DFT results

aluminum phosphate (AlPO4) (space group Cmmm) by PBEsol+D3 → volume 8 Å^3/atom [experiment: AlPO4 (P3121): volume 12.89 Å³/atom (diffraction)]